DFT results

compound  space group  case  expt.  method  remark  result
LiAgBa2Te2F2  P-4m2  at the lattice parameters of LiAgPb2Te2F2  -  HSE  -  calculated band gap 2.9 eV
CdTe  P42/mnm  +2.25% [001]/[110] shear strain  unstrained CdTe (F-43m): hole mass = 0.72 mₑ (of the heavy hole)  GGA-PBEsol  -  hole mass (harmonic mean over directions) 0.198 m_e; energy relative to the unstrained cell 0.500 meV/atom; shear stress 0.238 GPa
ordered In0.2Al0.8N  Imm2  -  -  GGA-PBEsol  without LO-TO splitting  top optical phonon 768 cm-1
shcherbinaite (V2O5)  -  +4.5% [001]/[010] shear strain  unstrained V2O5 (Pmmn): smallest direct gap = 2.3 eV (powder, diffuse reflectance)  HSE  doubtful: it relaxed to a cell whose proportions differ from the given one's by over 8%  calculated smallest direct gap 4.000 eV; energy relative to the unstrained cell 1.837 meV/atom; shear stress 0.954 GPa
Ti2W3  R-3m  -  -  r²SCAN  -  lattice constant a 4.492 Å; lattice constant c 13.73 Å; density 13.44 g/cm³; mean distance to the nearest neighbour 2.705 Å
Ta3NiO8  Cm  -  -  r2SCAN+rVV10  -  density of states within about 0.4 eV of the Fermi level 0.161 states/eV per atom; spin polarisation near the Fermi level -25.86 %; largest spin moment on one atom 1.667 μB
Ca3Sc3Si2TaO14  P321  -  -  TM  doubtful: it includes the strain energy of another functional's geometry  energy of formation -3.2 eV/atom
Cu2CdGeSe2Te2  P1  -  -  HSE  -  calculated band gap 0.8 eV